Simulation summary

| Formula | Symmetry | Case | experiment | Method | Remark | net spin moment [μ_B/atom] |
|---|---|---|---|---|---|---|
| PbRhF6 | R-3m | - | - | TM | - | 0.12 |
| CoSeS | Pmn21 | spins alternating (110) planes | - | DFT-PBEsol | - | 0.00 |
| Cs2MnF4 | Fmmm | - | - | hybrid DFT (HSE06) | - | 0.00 |
| CrAsSe | Pca21 | ++−− spin pattern | - | LDA+U | - | 0.00 |
| Pu4SeS3 | Pm-3m | +0.8% biaxial strain in the (001) plane | - | HSEsol | - | 2.93 |
| AmOCl | P4/nmm | +2.25% uniaxial strain parallel to [110] | - | hybrid DFT (HSE06) | - | 2.00 |
| GdCoAl4 | Cmcm | - | - | DFT-PBEsol | - | 1.17 |
| PuSb | Fm-3m | - | saturation moment per atom = 0.335 μB (magnetization along the easy [100] axis) | DFT (r2SCAN) | - | 2.51 |
| Co3PtCu4 | P2/m | - | - | DFT (r2SCAN) | - | 0.73 |
| Ag2Cr2SnS6 | C2/m | C2/m configuration, 33% heteroatomic pairs | - | TASK | - | 0.55 |
| ZrV3S5Te3 | P3m1 | - | - | r2SCAN+D3(BJ) | - | 0.31 |
| D022 VPt3 | - | - | saturation moment per atom = 0.025 μB (4.2 K, high-field magnetization to 150 kOe) | MS2 | - | 0.26 |
| MnAu2Al | Pmmm | - | MnAu2Al (L21, Fm-3m): saturation moment per atom = 1.05 μB (spontaneous magnetisation at 4.2 or 5 K) | DFT-PBEsol | - | 0.00 |
| Mn6AlGa | P-4m2 | on the lattice of V6AlGa | - | DFT (r2SCAN) | - | 2.54 |
| TaNbRuCo3 | R3m | - | - | DFT (r2SCAN) | - | 0.84 |
| SnReS4 | C2/m | - | - | hybrid DFT (HSE06) | - | 0.49 |
| Mg2GdPt9 | R-3m | - | - | MS-B86bl | - | 0.59 |
| Mn2Co5Pt | P4mm | (110) in-plane biaxial strain of +2% | - | DFT (r2SCAN) | - | 2.08 |
| Cs2MoI3Br3 | P-3m1 | (0001) in-plane biaxial strain of -2% | - | DFT-PBEsol | - | 0.22 |
| CaRuO4 | I41/amd | (001) in-plane biaxial strain of -2% | - | DFT-PBEsol | - | 0.00 |
| Ru2FeNiAl4 | P4mm | - | - | hybrid DFT (HSE06) | - | 0.32 |
| RuCo7 | P-6m2 | - | - | hybrid DFT (HSE06) | doubtful: the run may have ended in a false, metastable or unconverged electronic or spin state | 1.96 |
| beta-USi2 | P6/mmm | +3% biaxial (10-10) strain at constant perpendicular cell length | - | hybrid DFT (HSE06) | - | 0.68 |
| Fe4CoNi15 | P4/mmm | uniaxial ε_[110] = -3%, ε_⊥ = 0 | - | DFT-PBEsol | - | 1.12 |